Computed values

1. LiYBr2 (space group P63/mmc): r2SCAN shear modulus 29 GPa, Young's modulus 70 GPa
2. RbPb2Br5 (space group Cmmm): HSEsol calculated least direct gap 2.54 eV, calculated band gap with spin-orbit coupling 1.73 eV, density 4.89 g/cm³, energy above competing phases 63 meV/atom [measured: RbPb2Br5 (tetragonal (NH4)Pb2Br5 type, I4/mcm): optical gap 3.36 eV (powder, 300 K, diffuse reflectance UV-Vis); RbPb2Br5 (tetragonal layered, I4/mcm): optical gap 3.51 eV (powder, optical absorption spectroscopy)]
3. D03-type vanadium-gallium: PBE shear modulus 53 GPa, Young's modulus 143 GPa
4. CrVO4 (space group Pnma): r2SCAN+U volume 12 Å³ per atom [measured: CrVO4 (Cmcm): volume 11.38 Å³/atom (diffraction)]
5. BiAlTeO6 (space group P312): DD-r2SCANH with spin-orbit coupling calculated band gap 4.0 eV
6. CoSiF6 (space group C2/m): r2SCAN+U formation energy -3.0 eV per atom
7. LiHS (space group Pmc21): r2SCAN+rVV10 calculated least direct gap 3.90 eV
8. (S4)(PF6)2 (space group P-1): r2SCAN, on the structure from r2SCAN+D4, of the electrons alone refractive index in r2SCAN 1.606, birefringence in r2SCAN 0.239
9. rubidium hexafluoroniobate (space group I41): PBE formation energy -3.1 eV per atom
10. CaSn(BO3)2 (space group P-31c): r2SCAN formation energy -2.6 eV per atom
11. CdCrF4 (space group P21/c): r2SCAN+U (remark: the magnetic order is undecided) net magnetic moment 0.7 μB per atom
12. NiMn2Cl6 (space group C2/m): r2SCAN+U density 3.24 g/cm³, energy above competing phases 30 meV/atom
13. EuAl2Sb2O7 (space group R32): r2SCAN shear modulus 28 GPa, Young's modulus 73 GPa
14. Lu7Pt10 (space group Cmce), non-spin-polarized: r2SCAN density 16.17 g/cm³, cohesive energy 6.41 eV/atom, states at Fermi level 0.451 per eV per atom
15. platinum(IV) bromide (space group Fdd2): HSE06+D3 calculated band gap 0.4 eV
16. Mg2NiGa (space group Fm-3m): r2SCAN shear modulus 27 GPa, Young's modulus 74 GPa
17. Ni6Al7 (space group R-3m): r2SCAN formation energy -0.7 eV per atom
18. MnFeF4 (space group I41md): r2SCAN+rVV10 net magnetic moment 0.0 μB per atom
19. orthorhombic lanthanum ferrite: PBEsol+DMFT at 600 K, paramagnetic largest instantaneous local moment along one axis by DMFT 4.68 μB, paramagnet's largest lasting local moment along one axis by DMFT 4.6 μB, gap of the paramagnet by DMFT 2.9 eV
20. cadmium chromate (space group Cmcm): r2SCAN+U net magnetic moment 0.0 μB per atom
21. ScPdSi (space group Pnma): r2SCAN bulk modulus 135 GPa
22. K2PtAs2 (space group Cmcm): HSE06 calculated band gap 0.9 eV
23. Rb4CuO2Br2 (space group Ibam): r2SCAN+rVV10 formation energy -1.5 eV per atom
24. Cs2HgPdI6 (space group I4/mmm): r2SCAN+rVV10 formation energy -0.9 eV per atom